DFT results

Crystal & Symmetry & System & Method & Remark & Result & measured \\
\hline
cubic TlVBr$_{6}$ & F$\bar{4}$3m & - & r²SCAN & - & cell volume per atom 33.2 Å³ per atom & - \\
orthorhombic Nb$_{8}$Pd & Fmmm & - & GFN1-xTB (tight binding) & - & cell volume per atom 18.5 Å³ per atom & - \\
Ni2CuSn2 & P3m1 & - & OFR2 & - & cell volume per atom 15.5 Å³ per atom & - \\
orthorhombic Sr$_{3}$PbH$_{2}$ & Cmcm & - & HISS & without LO-TO splitting & ω$_{max}$(Γ) 1026 1/cm & - \\
orthorhombic AuS$_{2}$TaO$_{7}$ & Cmcm & - & r²SCAN & doubtful: it includes the strain energy of another functional's geometry & ΔH$_{f}$ -1.51 eV/atom & - \\
hexagonal Nb$_{3}$VSe$_{8}$ & P$\bar{6}$m2 & - & rVV10 & without LO-TO splitting & ω$_{max}$(Γ) 300 1/cm & - \\
VSn2SSe5 & P3m1 & on the lattice of TaSn2SSe5 & SCAN+rVV10 & - & electronic DOS in a window of about ±0.2 eV centered on the Fermi energy 0.257 states/eV per atom; spin polarisation in the vicinity of the Fermi level 83.73 %; highest spin magnetic moment among all atomic sites 1.608 μB & - \\
Sc4CoAg3 & P4/mmm & +3.6% uniaxial strain along [001] & r²SCAN & - & electronic DOS in a window of about ±0.2 eV centered on the Fermi energy 0.694 states/eV per atom; spin polarisation in the vicinity of the Fermi level 5.56 %; highest spin magnetic moment among all atomic sites 1.388 μB & - \\
trigonal Sr$_{3}$Mg$_{2}$Li$_{2}$As$_{4}$ & P$\bar{3}$m1 & - & HSE & - & cell volume per atom 24.3 Å³ per atom & - \\
orthorhombic CsLaCdSe$_{3}$ & Cmcm & - & HSE & doubtful: it includes the strain energy of another functional's geometry & ΔH$_{f}$ -1.60 eV/atom & - \\
trigonal Mn$_{2}$FePt$_{9}$ & P$\bar{3}$m1 & - & PET-OMat-S (machine-learned potential) & - & arithmetic mean of the Voigt and Reuss shear moduli 76.15 GPa; VRH-averaged elastic modulus E 202.3 GPa; C11 315.8 GPa; C12 145.7 GPa; C13 128.1 GPa; C33 332.6 GPa & - \\
ZrTeS2 & Pm & +1% biaxial strain in the (001) plane & rev-vdW-DF2 & - & electronic DOS in a window of about ±0.2 eV centered on the Fermi energy 0.181 states/eV per atom; strain energy 1.730 meV atom⁻¹; mean in-plane normal stress in the tension-positive convention 1.127 GPa & - \\
trigonal Ga$_{3}$Se$_{2}$S & P3m1 & -1.5% biaxial strain in the (0001) plane & rev-vdW-DF2 & - & hole effective mass (harmonic mean over directions) 0.294 m_0; strain energy 4.208 meV atom⁻¹; mean in-plane normal stress in the tension-positive convention -1.818 GPa & - \\
tetragonal TiTaGe & P4/nmm & - & rSCAN & - & electronic DOS in a window of about ±0.2 eV centered on the Fermi energy 0.555 states/eV per atom & - \\
triclinic ordered Mg$_{0.2}$Cd$_{0.6}$Zn$_{0.2}$S$_{0.6}$Se$_{0.4}$ & P1 & P1 order with 47% unlike pairs & WC & - & hole effective mass (harmonic mean over directions) 0.354 m_0 & - \\
trigonal Mn$_{2}$Fe$_{3}$Al$_{4}$ & P$\bar{3}$m1 & - & GGA-PBEsol & - & v$_{t}$ (polycrystal) 3.434 km/s; Debye characteristic temperature from elastic data 501.6 K & - \\
tetragonal ordered Si$_{0.5}$Ge$_{0.5}$O$_{2}$ & I$\bar{4}$ & +5.4% shear strain between [100] and [001] & WC & - & calculated E$_{g}$ 4.83 eV & - \\
monoclinic La$_{4}$Co$_{2}$ZnCd$_{2}$ & Pm & -3% biaxial strain in the (001) plane & r²SCAN & - & cell volume per atom 24.2 Å³ per atom & - \\
rhombohedral In$_{6}$AlSb$_{7}$ & R3m & +1.5% uniaxial strain along [1-100] & BEEF-vdW & - & strain energy 1.257 meV atom⁻¹; tension-positive uniaxial stress 0.750 GPa & - \\
Ti4Si2CN & P-3m1 & - & GGA-PBEsol & without LO-TO splitting & ω$_{max}$(Γ) 663 1/cm & - \\
LiNbPt2 & P4/mmm & - & HSE & - & electronic DOS in a window of about ±0.2 eV centered on the Fermi energy 0.415 states/eV per atom; ⟨v$_{F}$⟩ 8.351 10⁵ m/s & - \\
monoclinic Mg$_{2}$SiO$_{4}$ (magnesium orthosilicate) & C2/m & - & mTASK & - & threshold energy for strong absorption (10 per micrometer) 8.456 eV; 589 nm reflectivity 5.195 %; real part of the complex refractive index at 589 nm 1.591; optical extinction coefficient at a wavelength of 589 nm 0.000; real part of the complex refractive index at 193 nm 1.706; optical extinction coefficient at a wavelength of 193 nm 0.000 & Mg2SiO4 (forsterite): refractive index 1.67 (at 589 nm, single value for birefringent crystal) \\
SnTiF6 & Fm-3m & - & rSCAN & - & ΔH$_{f}$ -3.16 eV/atom & - \\
Rb3KNa2Li2Te4 & Fmm2 & - & HSE & doubtful & hole effective mass (harmonic mean over directions) 0.955 m_0 & - \\
bismuth-IV & - & - & GGA-PBEsol & - & cell volume per atom 30.9 Å³ per atom & Bi (R-3m): volume 35.38 Å³/atom (diffraction) \\
orthorhombic CuAgCdSiSe$_{2}$Te$_{2}$ & Aem2 & - & GGA-PBEsol & - & energy relative to the ordered C2 structure 5.697 meV atom⁻¹ & - \\
YAgAl & Imm2 & - & GGA-PBEsol & - & electronic DOS in a window of about ±0.2 eV centered on the Fermi energy 0.562 states/eV per atom; arithmetic mean of the Voigt and Reuss shear moduli 43.44 GPa; VRH-averaged elastic modulus E 111.2 GPa; VRH Poisson's ratio 0.280; longitudinal wave speed c$_{L}$ in a polycrystal 4.894 km/s; v$_{t}$ (polycrystal) 2.706 km/s & - \\
tetragonal Ta$_{8}$Nb$_{2}$CrMo & I4/mmm & - & SG4 & - & calculated E$_{g}$ 0.00 eV & - \\
monoclinic Fe$_{2}$PdMn$_{6}$ & C2/m & +1.6% biaxial strain in the (001) plane & TM & not the ground state; doubtful & magnetization M 0.46 μ_B/atom & - \\
rhombohedral CaPuO$_{4}$ & R$\bar{3}$m & - & GGA-PBEsol & - & cell volume per atom 12.3 Å³ per atom & - \\
rhombohedral ordered Mo$_{1.5}$W$_{1.5}$Si & R32 & +1% biaxial strain in the (0001) plane & r²SCAN & - & out-of-plane strain ε$_{⊥}$ for the (0001) orientation -0.852 % & - \\
tetragonal Ta$_{2}$IrGe$_{2}$ & P4/mbm & - & GGA-PBEsol & - & ΔH$_{f}$ -0.24 eV/atom & - \\